| crystal | symmetry | system | method | result | expt. |
|---|---|---|---|---|---|
| (11$\bar{2}$0) Ni$_{4}$InSb surface | P$\bar{6}$m2 | 6.3 Å film | vdW-DF-cx | density of states within about 0.2 eV of the Fermi level 0.841 states/eV per atom | - |
| hcp Co | P63/mmc | - | PBEsol | density of states within about 0.2 eV of the Fermi level 0.846 states/eV per atom; spin polarisation near the Fermi level -61.35 %; largest spin moment on one atom 1.646 μB | ordered moment 1.71 μB (powder, for Co) |
| (001) CuAl$_{4}$ surface | I4/m | 5.9 Å film | PBE | density of states within about 0.2 eV of the Fermi level 0.564 states/eV per atom | - |
| (001) anti-rutile Ti$_{2}$N surface | - | 6.0 Å film | rVV10 | density of states within about 0.2 eV of the Fermi level 1.132 states/eV per atom | - |
| Ni2Si | Pnma | (100) surface, 7.4 Å film | PBEsol | density of states within about 0.2 eV of the Fermi level 0.639 states/eV per atom | - |
| Zr2Au | I4/mmm | (100) surface, 6.6 Å film | r2SCAN+rVV10 | density of states within about 0.2 eV of the Fermi level 1.029 states/eV per atom | - |
| NbSSe | P3m1 | - | PBE | density of states within about 0.2 eV of the Fermi level 0.567 states/eV per atom; mean Fermi velocity 4.742 10⁵ m/s | - |
| PdNiSi2 | P21/m | (010) surface, 10.2 Å film | PBEsol | density of states within about 0.2 eV of the Fermi level 0.376 states/eV per atom | - |